Task: estimate the LDA result for ZrVSi2 (Pmn2_1).
Answer: formation energy from the elements -0.7 eV/atom

Task: estimate the PBE+rVV10L result for BaSrHf2O6 (Pmm2) (remark: doubtful).
Answer: hole conductivity effective mass (directional harmonic mean) 1.234 m₀

Q: What does PBE give for ZrWO5 (I4mm) (remark: doubtful)?
A: The hole conductivity effective mass (directional harmonic mean) is 1.573 m₀.

Task: estimate the HSE06@PBE result for In2GaP3 (Imm2) ([010] axis strained by +1.6%, remaining dimensions unchanged).
Answer: calculated smallest direct gap 1.470 eV

Q: What does PBE give for TaVN2 (P3m1) (-3% biaxial strain in the (0001) plane, other dimensions held)?
A: The calculated band gap is 0.0 eV.

Q: What does PBE give for HfTi2IrSi4 (Pm)?
A: The electronic density of states near the Fermi level (within about 0.2 eV) is 0.492 states/eV per atom.

Q: What does r²SCAN give for Sr2Pd2In (C2/c) (+4.5% biaxial strain in the (100) plane)?
A: The average volume per atom is 27 A^3/atom.
As measured, unstrained Sr2Pd2In (C2/c) has a volume of 25.54 Å³/atom (diffraction).

Q: What does LDA give for Fe3Co5 (Pmm2) (remark: doubtful: it includes the strain energy of another functional's geometry)?
A: The formation energy from the elements is 0.0 eV/atom.

Q: What does PBE give for calcium hydride bromide (P6_3/mmc) (fixed CaHI cell) (remark: without LO-TO splitting)?
A: The highest phonon wavenumber at q = 0 (without LO–TO splitting) is 810 cm^-1.

Task: estimate the r²SCAN result for Si5C4Ge (Imm2) (-2% axial strain in the [010] direction).
Answer: a 3.159 angstrom, unit cell dimension b 16.10 angstrom, c-axis length 4.633 angstrom, ρ 3.680 g/cm³, average nearest-neighbor distance ⟨d_NN⟩ 1.934 angstrom and shortest Si nearest-neighbour distance 1.883 angstrom

Task: estimate the MACE-MPA-0 (machine-learned potential) result for ScBiFe2O6 (R3).
Answer: second-order elastic constant C44 51.08 GPa

Task: estimate the SevenNet-0 (machine-learned potential) result for Cr2TiS4 (C2/m) (+2% axial strain in the [001] direction).
Answer: average volume per atom 17 A^3/atom

Task: estimate the PBEsol result for Ti3Ta3C4Si2 (P3m1) ((10-10) in-plane biaxial strain of +1.5%).
Answer: electronic density of states near the Fermi level (within about 0.4 eV) 0.383 states/eV per atom, E(ε) − E(0) 6.748 meV per atom and average in-plane normal stress (+ tensile, − compressive) 5.636 GPa

Q: What does PBE give for In3Ga2Sb2As3 (R3m)?
A: The formation energy from the elements is -0.2 eV/atom.

Q: What does PBE give for an atomically thin sheet of tungsten disulfide (remark: without LO-TO splitting)?
A: The highest phonon wavenumber at q = 0 (without LO–TO splitting) is 431 cm^-1.

Q: What does PBE give for an atomically thin sheet of WMoTe4 (under an in-plane biaxial strain of +0.8%)?
A: The hole conductivity effective mass (directional harmonic mean) is 0.508 m₀, the E(ε) − E(0) is 1.472 meV per atom and the mean normal membrane stress (tension positive) is 0.806 N/m.

Task: estimate the PBE result for wurtzite indium phosphide (P6_3mc) (remark: without LO-TO splitting).
Answer: highest phonon wavenumber at q = 0 (without LO–TO splitting) 314 cm^-1
In experiments on InP (zinc blende (B3), F-43m), the highest zone-centre phonon is 306.9 cm⁻¹ (confocal micro-Raman).

Q: What does PBE give for MnPBr (Pca2_1) (non-spin-polarized) (remark: doubtful)?
A: The electronic density of states near the Fermi level (within about 0.4 eV) is 1.244 states/eV per atom.

Q: What does PBEsol give for SnSi3O8 (C2/m)?
A: The calculated smallest direct gap is 3.316 eV.

Q: What does PBEsol give for PtNi3Ge2Si2 (Amm2)?
A: The electronic density of states near the Fermi level (within about 0.2 eV) is 0.305 states/eV per atom.

Q: What does LDA give for Ge2As2Te5 (P-3m1) ((0001) in-plane biaxial strain of +0.8%)?
A: The calculated smallest direct gap is 0.348 eV.

Task: estimate the PET-MAD-S 1.6 (machine-learned potential) result for In2Ga5As7 (Cm) (ordered, space group Cm, 48% unlike pairs).
Answer: arithmetic mean of the Voigt and Reuss shear moduli 35.62 GPa and polycrystalline Young's modulus (Hill) 89.13 GPa

Task: estimate the SevenNet-0 (machine-learned potential) result for A15 V3Pb (+1.6% axial strain in the [111] direction).
Answer: E(ε) − E(0) 0.757 meV per atom and axial stress under uniaxial loading (tensile positive) 0.958 GPa

Q: What does PBE give for MnAl6 (Cmcm) (+2.25% biaxial (001) strain at constant perpendicular cell length)?
A: The calculated band gap is 0.0 eV.
Experiment gives unstrained MnAl6 (Cmcm) a band gap of 0 eV (metallic, no gap).

Q: What does PET-MAD-S 1.6 (machine-learned potential) give for Ge3Sb4 (P6_3/m)?
A: The second-order elastic constant C44 is 9.33 GPa, the Voigt-Reuss-Hill Poisson ratio ν_VRH is 0.354, the longitudinal wave speed c_L in a polycrystal is 2.890 km/s, the aggregate shear-wave velocity V_S is 1.373 km/s and the Debye temperature from elastic constants is 141.9 K.

Q: What does HSEsol give for InAlB2N4 (P3m1)?
A: The calculated band gap is 2.0 eV.

Task: estimate the SevenNet-l3i5 (machine-learned potential) result for tantalum pentoxide (Pbam).
Answer: formation energy from the elements -2.8 eV/atom
In the lab, Ta2O5 (phase not stated) shows a formation enthalpy of -2099.6 kJ/mol.

Task: estimate the PBE result for BaCoP (P2_13).
Answer: calculated gap between occupied and unoccupied bands at the sampled k-points (may overestimate the band gap, reported as 0 below 0.1 eV) 0.00 eV

Q: What does LDA give for Li5ScN2Te (P4/mmm)?
A: The arithmetic mean of the Voigt and Reuss shear moduli is 35.56 GPa, the polycrystalline Young's modulus (Hill) is 88.22 GPa, the second-order elastic constant C11 is 105.8 GPa, the second-order elastic constant C12 is 34.07 GPa, the second-order elastic constant C13 is 18.62 GPa and the second-order elastic constant C33 is 159.5 GPa.

Q: What does PBE give for PrVP (Pnma)?
A: The formation energy from the elements is -0.8 eV/atom.

Q: What does PBE give for CoAgSnSb (Pmn2_1)?
A: The average volume per atom is 20 A^3/atom.

Q: What does PET-OMAD-S (machine-learned potential) give for NiAs-type PtSn (P63/mmc)?
A: The formation energy from the elements is -0.6 eV/atom.
As measured, it has a formation enthalpy of -117 kJ/mol (give or take 0.022, at 298 K, by direct calorimetry).